crystal & space group & case & method & remark & result & lab value \\
\hline
ZrTi3S8 & Cmmm & - & PBE & - & a-axis length 8.437 Å; lattice parameter b 8.438 Å; c 6.986 Å; density ρ 3.281 g/cm³; average nearest-neighbor distance 2.392 Å; mean Zr–neighbor distance (6 nearest neighbors) 2.541 Å & - \\
SrSi2 & P4332 & Al substituting for Si, 1 in 16 & r²SCAN & - & a-axis length 6.564 Å; mean dopant–neighbour distance over the 3 closest atoms 2.458 Å; ΔV_atom/V_atom 0.946 % & - \\
orthorhombic Co4Rh & No. 71 & - & PBEsol & - & a-axis length 2.536 Å; lattice parameter b 3.487 Å; c 12.62 Å; density ρ 10.08 g/cm³; average nearest-neighbor distance 2.418 Å; mean Co–neighbor distance (12 nearest neighbors) 2.499 Å & - \\
rhombohedral ordered Hg0.5Cd0.5 & No. 166 & - & PBE & - & a-axis length 3.551 Å; c 13.67 Å; density ρ 10.45 g/cm³; average nearest-neighbor distance 3.064 Å; minimum nearest-neighbour distance 3.064 Å & - \\
monoclinic ordered Ga0.5Al0.5N & No. 6 & C_{N} center (site 3 of 8), 12.5% C & PBE & - & a-axis length 5.529 Å; lattice parameter b 3.143 Å; c 10.62 Å; mean dopant–neighbour distance over the 4 closest atoms 1.999 Å; ΔV_atom/V_atom 1.323 % & - \\
tetragonal FeMn & No. 123 & - & PBEsol & doubtful & a-axis length 2.425 Å; c 3.429 Å; density ρ 9.125 g/cm³; average nearest-neighbor distance 2.425 Å; minimum nearest-neighbour distance 2.425 Å & - \\
β-MgCl2 & P-3m1 & - & PBE+D3(BJ) & - & a-axis length 3.616 Å; c 5.848 Å; density ρ 2.388 g/cm³; average nearest-neighbor distance 2.500 Å; average interlayer spacing 5.848 Å & a = 3.641, c = 5.927 Å (diffraction); MgCl2 (hexagonal, R-3m): density = 2.325 g/cm³ (observed) \\
hexagonal WSiC2 & No. 186 & - & PBEsol & - & a-axis length 3.083 Å; c 11.22 Å; density ρ 8.483 g/cm³; average nearest-neighbor distance 1.931 Å; minimum nearest-neighbour distance 1.870 Å & - \\
cubic HgSr & No. 221 & - & PBE & - & a-axis length 4.005 Å; density ρ 7.451 g/cm³; average nearest-neighbor distance 3.468 Å; minimum nearest-neighbour distance 3.468 Å & a = 3.955 Å (B2) \\
monoclinic ordered Mg0.4Zn0.6O & No. 12 & - & PBE & - & a-axis length 9.611 Å; lattice parameter b 4.296 Å; c 6.798 Å & - \\
tetragonal V3C2F & No. 115 & - & PBE & - & a-axis length 2.777 Å; c 8.083 Å & - \\
orthorhombic Mn2Mg2N & No. 65 & - & PBE & - & a-axis length 6.151 Å; lattice parameter b 6.166 Å; c 3.751 Å & - \\
HfTi3Si3Ge & Pm & - & r²SCAN & - & a-axis length 5.083 Å; lattice parameter b 3.686 Å; c 6.667 Å & - \\
hexagonal barium silicide (BaSi2) & No. 191 & - & PBEsol & - & a-axis length 4.091 Å; c 5.003 Å; density ρ 4.431 g/cm³; average nearest-neighbor distance 2.721 Å; minimum nearest-neighbour distance 2.362 Å & a = 4.39, c = 4.83 Å (diffraction); BaSi2 (orthorhombic BaSi2 type, Pnma): density = 3.68 g/cm³ \\
orthorhombic ordered Ge0.75Si0.25O2 & No. 65 & - & PBEsol & - & a-axis length 6.182 Å; lattice parameter b 6.198 Å; c 5.692 Å & - \\
hexagonal molybdenum monoarsenide (MoAs) & No. 194 & - & r²SCAN & - & a-axis length 3.349 Å; c 13.31 Å & - \\